Simulation summary

According to PET-MAD-S 1.6 (machine-learned potential), CaGa2P2 in R-3m has an atomic volume of 21.0 Å3/atom.

According to PET-OMat-S (machine-learned potential), mohite (Cu2SnS3) (biaxial ε_∥ = +1%, (001) plane) has an E_strain of 1.505 meV atom⁻¹ and an average in-plane stress (tensile positive) of 1.169 GPa.

According to PET-OMAD-S+D3(BJ) (machine-learned potential), Cd4 S3 Se3 Zn2 in P3m1 has a bulk modulus of 63 GPa.

At the vdW-DF level, Al1 Ga1 N5 Sc3 in Cm shows a computed energy gap of 1.01 eV.

According to PET-OMat-S (machine-learned potential), ZnIn2Te4 in I-4 (at 6 GPa) (remark: without LO-TO splitting) has a highest-frequency Γ mode without LO–TO splitting of 206 cm-1. Experiment gives ZnIn2Te4 (I-4) at ambient pressure a highest zone-centre phonon of 171 cm⁻¹ (far-infrared reflectivity).

According to PET-OMat-S (machine-learned potential), Mo6 Nd1 Te8 in R-3 (remark: without LO-TO splitting) has a highest-frequency Γ mode without LO–TO splitting of 276 cm-1.

At the HSE06 level, a sheet of Ga2TeSe shows a computed energy gap of 1.99 eV.

According to LDA, a sheet of BiSb3S6 (+0.8% biaxial strain in its plane) has an electron affinity χ of 5.45 eV.